Calculated properties

| crystal | space group | system | method | remark | result | lab value |
|---|---|---|---|---|---|---|
| TeAsI | C2/m | Se_As, 1/12 substitution | HSE06+D3(BJ) | doubtful | theoretical widest gap near the Fermi level 0.329 eV | - |
| Sc2Se3 | Pnma | - | HSE | - | theoretical band gap 0.99 eV | Sc2Se3 (Fddd): band gap 2.13 eV |
| ordered Cd0.5Hg0.5S | P-4m2 | (100) surface plane, 10.4 Å thick | HSE | - | ionization energy 6.26 eV | - |
| Cr8Ru | I4/mmm | - | HSE | - | density of states within about 0.2 eV of the Fermi level 0.619 states/eV per atom | - |
| LaY4Au5 | - | (110)-cut slab, around 10 angstroms thick, outermost gold swapped out for silver | GGA-PBEsol | doubtful | density of states within about 0.2 eV of the Fermi level 0.952 states/eV per atom | - |
| Co3Ag | P-6m2 | Zn_Ag, 1/9 substitution | r²SCAN+rVV10 | doubtful: the cells may differ in a second way, such as a distortion that only some of them made, so their differences needn't come from the stated change | density of states within about 0.4 eV of the Fermi level 0.753 states/eV per atom; net spin moment of the cell 50.18 μB; largest spin moment on one atom 2.050 μB | - |
| BeCu2Br4 | I-42m | - | r²SCAN | - | theoretical band gap 2.32 eV | - |
| Ru | - | - | r²SCAN | - | density of states within about 0.4 eV of the Fermi level 0.790 states/eV per atom | - |
| TiMo2Si2C5 | R3m | neutral V_Ti, supercell size: 40 atoms | GGA-PBEsol | - | density of states within about 0.4 eV of the Fermi level 0.363 states/eV per atom | - |
| Ca2RuNiGe2 | P-4m2 | neutral Ge_Ca, supercell size: 24 atoms | HSE | - | density of states within about 0.4 eV of the Fermi level 0.380 states/eV per atom | - |
| Sr2CaPt7Si2 | C2/m | K_Sr, 1/6 substitution | PET-OMat-S (machine-learned potential) | - | substitution energy 1.66 eV | - |
| BaPt2P | I41/amd | C_P, 1/8 substitution | GGA-PBEsol | - | density of states within about 0.4 eV of the Fermi level 0.359 states/eV per atom | - |
| HfSe3 | P21/m | Mg substituting for Hf, 6.25% Mg | r²SCAN+rVV10 | - | theoretical widest gap near the Fermi level 0.372 eV; theoretical gap between filled and empty levels 0.000 eV | undoped HfSe3 (ZrSe3 type, P21/m): optical gap 1.02 eV (diffuse reflectance spectroscopy) |
| MgYPd5P2 | P4/mmm | - | GGA-PBEsol | - | elastic constant C33 221.2 GPa; elastic constant C44 73.63 GPa; Poisson's ratio (Hill average) 0.326; longitudinal speed of sound in a polycrystal 5.247 km/s; transverse speed of sound in a polycrystal 2.664 km/s; elastic Debye temperature 356.8 K | - |
| Cr3Ge | Pm-3n | Ni substituting for Cr, 1 in 24 | HSE | - | substitution energy -0.05 eV | - |
| Ga7CuTe9 | P1 | pair in the middle configuration | GGA-PBEsol | doubtful: the cells may differ in a second way, such as a distortion that only some of them made, so their differences needn't come from the stated change | interaction energy of the pair (negative for attraction) -1.126 eV | - |
| X1-Lu2SiO5 | - | Se_Si, 1/4 substitution | HSE | - | theoretical widest gap near the Fermi level 4.691 eV; theoretical gap between filled and empty levels 4.691 eV | undoped Lu2SiO5 (C2/c): optical gap 6.6 eV (8 K) |
| Ca3YHf2As6 | C2/m | (010) surface plane, 11.9 Å thick | HSE | doubtful: it includes the strain energy of another functional's geometry | surface energy 1.11 J/m2 | - |
| TaVO5 | P4/nmm | - | r²SCAN | - | lattice constant a 6.810 Å; lattice constant c 3.988 Å | - |
| Sc6Ag5Sn | - | (001) film, about 7 Å thick ({110} on the underlying cubic axes), with Mg for the outermost Ag | WC | - | work function 3.47 eV | - |
| CuHgSI | Pna21 | (010) surface, 8.3 Å film | HISS | - | theoretical smallest direct gap 2.541 eV | - |
| Ag3Cd2BiO6 | C2/m | As substituting for O (site 2 of 2), 1 in 18 | r²SCAN | doubtful: the average over energy may be far from the value at the Fermi level itself, and can even change the other way | density of states within about 0.4 eV of the Fermi level 0.151 states/eV per atom | - |
| Y2Ir3PtSi4 | C222 | Sn_Si (site 3 of 3), 1/12 substitution | SevenNet-l3i5 (machine-learned potential) | - | substitution energy 1.17 eV | - |
| Sn2Te5 | C2/m | - | GGA-PBEsol | - | lowest optical phonon at the zone centre (negative if imaginary) 25.67 cm⁻¹ | - |
| CoPt2 | I4/mmm | (110) surface plane, 5.7 Å thick | r²SCAN | - | work function 5.26 eV | - |
| HgZn2SSe2 | Pm | neutral Hg_S (next to 3 Hg and 1 Zn), vs. pure elements, 24 atoms/cell | TM | doubtful: it includes the strain energy of another functional's geometry | formation energy 1.99 eV | - |
| Hf3C2Sb | P63/mmc | - | r²SCAN | - | density of states within about 0.4 eV of the Fermi level 0.320 states/eV per atom | - |
| TaVSi | Pnma | Al_Si, 1/8 substitution | r²SCAN | - | density of states within about 0.4 eV of the Fermi level 0.385 states/eV per atom | - |
| ZrAuCu | P-6m2 | Cd_Cu, 1/12 substitution | SOGGA11 | doubtful: it includes the strain energy of another functional's geometry | substitution energy 0.16 eV | - |
| Y7Pd2Se2 | Imm2 | (010) surface plane, 7.6 Å thick | HSE | - | density of states within about 0.2 eV of the Fermi level 0.974 states/eV per atom | - |
| rock-salt SnSe | Fm-3m | Hf_Sn, 6.25% Hf-doped | GGA-PBEsol | - | theoretical gap between filled and empty levels 0.000 eV | - |
| Mg2MnNi3 | P63/mmc | (10-10) surface plane, 12.7 Å thick | HSE | - | theoretical band gap 0.00 eV | - |